* FeB-type ZrSi(010) surface, 7.6 Å thick: DFT (PBE) density of states N(E) averaged over approximately EF ± 0.2 eV 0.478 states/eV per atom
* rock-salt ScN (Fm-3m), (001) surface, 17.9 Å film: PW91 density of states N(E) averaged over approximately EF ± 0.2 eV 0.018 states/eV per atom
* Mn₂VSbTe₅ (P3m1, No. 156): PBE+D3(BJ) density of states N(E) averaged over approximately EF ± 0.2 eV 0.638 states/eV per atom, spin polarisation in the vicinity of the Fermi level 56.84 %, maximum local spin moment 4.080 Bohr magnetons
* InCu₃O₂(0001) surface (R-3m, No. 166), 9.7 Å thick: WC density of states N(E) averaged over approximately EF ± 0.2 eV 0.046 states/eV per atom
* CuAu-type NiPt: DFT-LDA density of states N(E) averaged over approximately EF ± 0.2 eV 1.633 states/eV per atom, mean Fermi velocity ⟨vF⟩ 2.967 10⁵ m/s, spin polarisation in the vicinity of the Fermi level -52.65 %, maximum local spin moment 0.728 Bohr magnetons [experimental value: Ni0.5Pt0.5 (alloy, Fm-3m): ordered moment 0.28 μB (for Ni, magnetic diffuse neutron scattering)]
* AlB₂, (10-11) thin film, around 12 angstroms thick, outermost aluminum swapped out for manganese: DFT (PBE) density of states N(E) averaged over approximately EF ± 0.2 eV 0.280 states/eV per atom, spin polarisation in the vicinity of the Fermi level -39.72 %, maximum local spin moment 3.002 Bohr magnetons
* tetragonal rutile VO₂(100) surface, 9.1 Å thick: DFT (PBEsol) density of states N(E) averaged over approximately EF ± 0.2 eV 0.415 states/eV per atom, spin polarisation in the vicinity of the Fermi level 90.55 %, maximum local spin moment 1.315 Bohr magnetons
* TiSn₂Se₆ (C2/m, No. 12), 2D sheet, 2-layer slab: PBE+D3(BJ) density of states N(E) averaged over approximately EF ± 0.2 eV 0.241 states/eV per atom